Ti2NbVO8F2 (Cm); HSE06; volume 15.0 Å³ per atom
tetragonal Ba$_{6}$ZnAu (I4/mmm, No. 139); HSE06; volume 49.4 Å³ per atom
monoclinic Cd$_{4}$Zn$_{2}$S$_{3}$Te$_{3}$ (Cm, No. 8); HSE06; volume 28.0 Å³ per atom
Sc2SeTe2 (R3m); rev-vdW-DF2; volume 27.4 Å³ per atom
monoclinic GaBr$_{2}$I (C2/m, No. 12); r²SCAN+D3(BJ); volume 30.4 Å³ per atom
tetragonal UBiTe (P4/nmm, No. 129); PBEsol; volume 28.1 Å³ per atom
hexagonal Rh$_{5}$Pt (P$\bar{6}$2m, No. 189); HSE12s; volume 13.8 Å³ per atom
orthorhombic ordered PbSn$_{2}$Zn$_{0.5}$Cd$_{0.5}$Te$_{4}$ (Fmmm, No. 69); SOGGA; volume 29.5 Å³ per atom
monoclinic In$_{2}$Al$_{4}$PSb$_{5}$ (Cm, No. 8), ε$_{biax}$ = -2.4% in the (001) plane; HSE06; volume 28.5 Å³ per atom
orthorhombic TiCoPtCu (Pmmm, No. 47), at 6 gigapascals; HSE12s; volume 12.5 Å³ per atom
rhombohedral YLuC$_{3}$N$_{6}$ (R3, No. 146); PBEsol; volume 15.5 Å³ per atom
Cu2InAlO4 (P2/m); r2SCAN; volume 11.8 Å³ per atom
orthorhombic Ba$_{2}$SrY$_{3}$Ag$_{3}$Ga$_{3}$ (Imm2, No. 44); HSE06; volume 27.8 Å³ per atom
orthorhombic carbon disulphide (CS$_{2}$) (Pnma, No. 62); PET-OMat-S+D3(BJ) (machine-learned potential); volume 25.9 Å³ per atom
hexagonal Cs$_{2}$Zn$_{2}$BiP (P$\bar{6}$m2, No. 187); r2SCAN; volume 34.1 Å³ per atom
tetragonal silver thiogallate, ε$_{biax}$ = +1.2% in the (100) plane; PBEsol; volume 21.1 Å³ per atom; vs lab value: unstrained AgGaS2 (I-42d): volume = 21.30 Å³/atom (diffraction)
Mo3Hg (Pm-3n); HISS; volume 16.0 Å³ per atom
trigonal Pb$_{5}$HgSeTe$_{5}$ (P3m1, No. 156); PET-OMAD-S (machine-learned potential); volume 31.5 Å³ per atom
La2RhIn4Si2 (I4/mmm); MACE-MPA-0 (machine-learned potential); volume 24.1 Å³ per atom
cubic MgIrRhAl (F$\bar{4}$3m, No. 216), ε$_{biax}$ = +3% in the (001) plane; PET-OMat-S (machine-learned potential); volume 14.8 Å³ per atom
tetragonal Ti$_{3}$MoRu$_{2}$ (P4/mmm, No. 123); SevenNet-0 (machine-learned potential); volume 15.1 Å³ per atom
rhombohedral ordered CuCo$_{2}$Sn$_{0.75}$Si$_{0.25}$ (R$\bar{3}$m, No. 166); PET-OMat-S (machine-learned potential); volume 12.5 Å³ per atom
orthorhombic Mg$_{3}$MoN$_{3}$ (Cmcm, No. 63), ε$_{biax}$ = +0.8% in the (001) plane; PBEsol; volume 11.6 Å³ per atom
monoclinic Mo$_{2}$As$_{3}$ (C2/m, No. 12), under uniaxial strain of +1% in the [001] direction; CHGNet 0.3.0 (machine-learned potential); volume 17.7 Å³ per atom
trigonal ordered In$_{0.5}$Sc$_{0.5}$N (P$\bar{3}$m1, No. 164); rev-vdW-DF2; volume 14.2 Å³ per atom
trigonal HgSnGaF$_{6}$ (P3, No. 143); r²SCAN+rVV10; volume 13.9 Å³ per atom
cubic lanthanum dicarbide (LaC$_{2}$) (Fm$\bar{3}$m, No. 225); rSCAN; volume 17.9 Å³ per atom; vs lab value: LaC2 (I4/mmm): volume = 16.95 Å³/atom (diffraction)
tetragonal Ag$_{8}$Sn (I4/mmm, No. 139); r²SCAN+SOC; volume 17.9 Å³ per atom
TiCo4Ge3 (I4/mmm), -2.4% biaxial strain in the (001) plane; PBEsol; volume 11.9 Å³ per atom
pyrite-type SiN$_{2}$, under uniaxial strain of -2.4% in the [001] direction; HSE06; volume 7.1 Å³ per atom
tetragonal silver bismuth telluride (AgBiTe$_{2}$) (I$\bar{4}$2d, No. 122); PBEsol+D3; volume 35.7 Å³ per atom; vs lab value: AgBiTe2 (P-3m1): volume = 29.89 Å³/atom (diffraction)
monoclinic ordered MgGeP$_{1.5}$As$_{0.5}$ (Pm, No. 6), P1 chemical order, 58% hetero-pairs; PET-MAD-S 1.6 (machine-learned potential); volume 23.0 Å³ per atom